C4O2N10 (P212121): theory against experiment

Volume: measured: 12.29 Å³/atom (100 K, diffraction) | calculated: r2SCAN+rVV10 11.9 Å³/atom